Simulation summary

1. Pt2GeSi (Pmn21), +1.5% biaxial strain in the (010) plane: PBE volume 16.3 Å³/atom
2. ordered Zr0.5Ti0.5Si (Pmc21): r2SCAN volume 16.3 Å³/atom
3. ordered AlAs0.5Sb0.5 (R3m): PBE volume 26.9 Å³/atom
4. Si5GeSb8 (Pm), +2% uniaxial strain along [100]: MACE-MPA-0 (machine-learned potential) volume 32.7 Å³/atom
5. In2NSe (R-3m): PBE volume 18.6 Å³/atom
6. MoW2S9 (Cmmm): PBE volume 28.2 Å³/atom
7. Al3AsSb2 (P3m1): r2SCAN volume 27.3 Å³/atom
8. gallium(III) antimonide: PBE volume 30.0 Å³/atom
9. ordered Ti0.5Zr0.5O2 (R-3m), pressure: 10 GPa: rigid-ion Morse (force field) volume 10.2 Å³/atom
10. SnSi2O6 (C222): PET-OMAD-S (machine-learned potential) volume 16.2 Å³/atom
11. Zr2Ti2NbN5 (C2/m), (001)-plane biaxial strain: -2%: rev-vdW-DF2 volume 10.6 Å³/atom
12. LiBiTiSnO6 (R3): r2SCAN volume 12.0 Å³/atom
13. pyrite-type ruthenia: revPBE volume 9.8 Å³/atom [experimental value: RuO2 (P42/mnm): volume = 10.45 Å³/atom (diffraction)]
14. ZnFeCr4S8 (F-43m): PBEsol (remark: not the ground state) volume 17.1 Å³/atom
15. samarium metal (P63/mmc): CHGNet 0.3.0 (machine-learned potential) volume 34.2 Å³/atom [experimental value: volume = 33.79 Å³/atom (diffraction)]
16. Zr2Nb3C2N3 (R3m), (11-20)-plane biaxial strain: -2%: PBEsol volume 11.0 Å³/atom
17. Hf3TiAl2C2 (P3m1), (10-10)-plane biaxial strain: -1.5%: r2SCAN volume 15.5 Å³/atom
18. nickelous carbonate (R-3c), (0001)-plane biaxial strain: -0.5%: SevenNet-0 (machine-learned potential) volume 9.2 Å³/atom [experimental value: unstrained NiCO3 (R-3c): volume = 8.98 Å³/atom (diffraction)]
19. CoNi3Si4 (R3), +1% uniaxial strain along [0001]: PBEsol volume 11.0 Å³/atom
20. Pd3Cu (Cmmm): PET-OMAD-S (machine-learned potential) volume 13.8 Å³/atom
21. FePdPt2 (Pmmm): EAM (force field) volume 13.9 Å³/atom
22. FePt3Ni2 (P2/m): EAM (force field) volume 12.7 Å³/atom
23. Pb3Nb2O8 (C2): PET-OMat-S (machine-learned potential) volume 17.6 Å³/atom
24. CoRhAl6 (P-6m2): PET-OMat-S (machine-learned potential) volume 14.9 Å³/atom